Task: estimate the LDA result for hexagonal PtMo2Se4Te2 (P-6m2).
Answer: formation energy -0.4 eV per atom

Task: estimate the DD-r²SCANH result for monoclinic benzene (C6H6) (at 0.5 GPa).
Answer: computed smallest direct gap 7.022 eV

Task: estimate the HSE06 result for orthorhombic Y3Ni4Si4 (Immm).
Answer: formation energy -0.8 eV per atom

Q: What does WC give for rhombohedral Cd3Mg2Te5 (R3m)?
A: The volume is 34 Å³ per atom.

Q: What does PBEsol give for rhombohedral Sr2MgAsPO8 (R3m)?
A: The onset of strong absorption (10 per μm) is 5.248 eV, the reflectance at 589 nm is 9.770 %, the refractive index at 589 nm is 1.909, the extinction coefficient at 589 nm is 0.000, the refractive index at 193 nm is 2.354 and the extinction coefficient at 193 nm is 0.494.

Task: estimate the HSE06 result for rhombohedral Zr2VAl3 (R-3m) (no spin).
Answer: computed band gap 0.0 eV

Task: estimate the PBEsol result for tetragonal YTeF (P4/nmm).
Answer: volume 20 Å³ per atom

Q: What does PET-OMat-S (machine-learned potential) give for tetragonal CaFePtSi2 (I-4m2)?
A: The volume is 16 Å³ per atom.

Task: estimate the LDA result for MoN (Pnma).
Answer: density of states within about 0.4 eV of the Fermi level 0.416 states/eV per atom

Q: What does rVV10 give for monoclinic C8H32B6CrO2 (P21/c) (remark: not the ground state)?
A: The lowest optical phonon at the zone centre (negative if imaginary) is 30.78 cm⁻¹.

Q: What does PBEsol give for Ta2Co2AlSb (I-42d)?
A: The hole mass (harmonic mean over directions) is 0.589 m_e.

Task: estimate the HSE06+D3 result for triclinic C6H12N2PdS4 (P-1) (at 6 GPa).
Answer: lattice constant a 5.878 Å, lattice constant b 6.689 Å, lattice constant c 6.850 Å, density 2.585 g/cm³, mean distance to the nearest neighbour 1.268 Å and shortest distance from Pd to its first shell of neighbours 2.284 Å
As measured, C6H12N2PdS4 (P-1) has a = 6.482, b = 7.034, c = 7.68 Å (295 K, X-ray diffraction, on the paper's own axes).